r2SCAN+U run on NiCr3O6 in P-1 finished: formation energy = -2.03 eV/atom
DFT (r2SCAN) run on trigonal CaK₄Te₉Ti₄ in P3m1 finished: formation energy = -1.09 eV/atom
DFT (r2SCAN) run on γ-triphosphorus pentanitride (101) surface in Imm2 (remark: may be polar) finished: surface energy = 1.72 J/m2
DFT (r2SCAN) run on rhombohedral HfLaNbO₅ in R3̄m finished: net magnetic moment = 0.00 μB/atom
DFT (r2SCAN) run on monoclinic O₅Sc₂Sn in P2₁/c finished: net magnetic moment = 0.00 μB/atom
DFT (r2SCAN) run on monoclinic LaN₆NbTa₂ in C2/m finished: calculated least direct gap = 0.30 eV
r2SCAN+rVV10 run on monoclinic Au₃MoP₂ in Cm finished: density = 12.83 g/cm³, energy above competing phases = 41 meV/atom, cohesive energy = 4.34 eV/atom, states at Fermi level = 0.24 per eV per atom
DFT (r2SCAN) run on orthorhombic Cr₂CuV in Cmme finished: formation energy = 0.02 eV/atom
r2SCAN+rVV10 run on triclinic CMgO₅Si in P1 finished: formation energy = -2.42 eV/atom
r2SCAN+rVV10 run on monoclinic In₂SiTe₅ in P2₁/c finished: density = 5.32 g/cm³, energy above competing phases = 58 meV/atom, cohesive energy = 3.09 eV/atom
r2SCAN+U run on triclinic O₆SiTi₃ in P1 finished: formation energy = -3.05 eV/atom
DFT (r2SCAN) run on TiO2 in Pnma finished: calculated least direct gap = 3.76 eV; vs measured: TiO2 (anatase, I41/amd): smallest direct gap 3.5 eV
r2SCAN+U run on monoclinic iron(III) metaphosphate in Cc finished: volume = 12.3 Å³/atom; vs measured: volume 12.08 Å³/atom (diffraction)
DFT (r2SCAN) run on rhombohedral PtSe in R3̄m finished: volume = 20.3 Å³/atom
r2SCAN+rVV10 run on monoclinic Ag₂CoS₃Zn in Pm finished: formation energy = -0.44 eV/atom
DFT (r2SCAN) run on Cs6LiTl5Sn7 in Cm finished: density = 5.63 g/cm³, energy above competing phases = 20 meV/atom, cohesive energy = 2.32 eV/atom
DFT (r2SCAN) run on Zr5O3 in C2 finished: density = 6.67 g/cm³, energy above competing phases = 29 meV/atom, states at Fermi level = 0.20 per eV per atom
r2SCAN+rVV10 run on triclinic rhenium sulfide selenide in P1̄ finished: net magnetic moment = 0.00 μB/atom
a learned potential, harmonic, on a structure that the potential relaxed and DFT didn't run on tetragonal La₂O₅SrZn in P4/ncc finished: lowest optical phonon at Γ (negative if imaginary) by a learned potential = 49 cm⁻¹, highest phonon at Γ without the LO shift by a learned potential = 677 cm⁻¹, lowest phonon among the waves that double the cell (negative if imaginary) by a learned potential = 36 cm⁻¹, most imaginary phonon (negative, or 0 if there is none) by a learned potential = 0 cm⁻¹, top of the phonon spectrum by a learned potential = 677 cm⁻¹, mean phonon frequency by a learned potential = 262 cm⁻¹
r2SCAN+U run on tetragonal CrO₅P in P4/n finished: calculated band gap = 1.87 eV
r2SCAN+U run on rhombohedral Fe₂Li₂MgO₅ in R3̄m finished: density = 3.84 g/cm³, states at Fermi level = 0.251 per eV per atom
r2SCAN+U run on rhombohedral cobalt(II) titanate in R3c finished: largest altermagnetic splitting = 0.19 eV, mean altermagnetic splitting = 0.032 eV, lead of the best altermagnetic order over the best other = 3.6 meV per magnetic atom
DFT (PBEsol) run on cubic FeGa in Pm3̄m finished: density = 8.97 g/cm³, energy above competing phases = 78 meV/atom, states at Fermi level = 1.18 per eV per atom
DFT (r2SCAN) run on cubic Ca₃OZn in Pm3̄m finished: shear modulus = 31 GPa, Young's modulus = 77 GPa